Computed values

Within r2SCAN+D4, CoCO3 (R-3c) is found to have a volume of 9.2 Å³ per atom. In experiments on CoCO3 (R-3c), the volume is 9.37 Å³/atom (diffraction).

Within HSE06+D3, Pr3Ga3Ge2O10S3 (P-62c) is found to have a volume of 15.2 Å³ per atom.

CaI2 (P-3m1) was studied in hybrid DFT (HSE06), where its volume equals 45.9 Å³ per atom.

Within SCAN, OsTe2 (Pa-3) is found to have a volume of 21.7 Å³ per atom. When OsTe2 (Pa-3) is measured, the volume is 21.81 Å³/atom (diffraction).

Within hybrid DFT (HSE06), AgBiP2S6 (P-1) (remark: it relaxed far from the starting structure) is found to have a volume of 24.1 Å³ per atom. As measured, it has a volume of 21.67 Å³/atom (293 K, diffraction).

Within DFT (LDA), PdGa (P213) is found to have a volume of 14.1 Å³ per atom. Measurements on it find a volume of 14.68 Å³/atom (295 K, diffraction).

CaB4O7 (P21/c) was studied in MS2, where its volume equals 9.9 Å³ per atom.

Within DFT (r2SCAN), high-temperature GeS2 is found to have a volume of 27.9 Å³ per atom. As measured, it has a volume of 25.78 Å³/atom (diffraction).

Within OFR2, inverse Heusler Fe2CoSi (F-43m) is found to have a volume of 10.7 Å³ per atom.

Within revTPSS, xenotime YPO4 is found to have a volume of 12.1 Å³ per atom. Experimentally, it has a volume of 11.94 Å³/atom (diffraction).

Within hybrid DFT (HSE06), ZnMoO4 (P-1) is found to have a volume of 14.6 Å³ per atom. When it is measured, the volume is 14.27 Å³/atom (diffraction).

ilmenite NiTiO3 was studied in rVV10, where its volume equals 10.3 Å³ per atom. As measured, it has a volume of 10.11 Å³/atom (diffraction).

Within B3LYP, fluorite-type SrCl2 is found to have a volume of 29.7 Å³ per atom. In the lab, SrCl2 (Fm-3m) shows a volume of 28.23 Å³/atom (diffraction).

K2AgVS4 (Fddd) was studied in HSEsol, where its volume equals 25.5 Å³ per atom. As measured, K2AgVS4 (Fddd) has a volume of 26.18 Å³/atom (diffraction).

magnetite (Fe3O4) was studied in rev-vdW-DF2, where its volume equals 10.3 Å³ per atom. Experiment gives it a volume of 10.57 Å³/atom (diffraction).

Within revTPSS, alpha-BiTaO4 is found to have a volume of 13.9 Å³ per atom. When it is measured, the volume is 13.72 Å³/atom (diffraction).

CdI2-type GeI2 was studied in DFT-PBE, where its volume equals 41.5 Å³ per atom. In the lab, GeI2 (P-6m2) shows a volume of 32.94 Å³/atom (diffraction).

Within optB88-vdW, CdCl2-type CoCl2 is found to have a volume of 20.4 Å³ per atom. Measurements on it find a volume of 21.09 Å³/atom (diffraction).

Within r2SCAN+D3, Bi2Ge3O9 (P63/m) is found to have a volume of 14.8 Å³ per atom. When it is measured, the volume is 14.86 Å³/atom (diffraction).

Within BEEF-vdW, La3Te4 (I-43d) is found to have a volume of 33.2 Å³ per atom. In experiments on La3Te4 (I-43d), the volume is 31.88 Å³/atom (diffraction).

Within DFT (r2SCAN), GdPdBi (F-43m) is found to have a volume of 25.4 Å³ per atom.

CeCoIn5 (P4/mmm) was studied in hybrid DFT (HSE06), where its volume equals 23.9 Å³ per atom. As measured, it has a volume of 22.80 Å³/atom (diffraction).

Within OFR2, A15 V3Sn is found to have a volume of 14.9 Å³ per atom. As measured, V3Sn (Pm-3n) has a volume of 15.35 Å³/atom (diffraction).

Within DFT (r2SCAN), LiBO2 (P21/c) is found to have a volume of 9.2 Å³ per atom. Experimentally, LiBO2 (P21/c) has a volume of 9.26 Å³/atom (diffraction).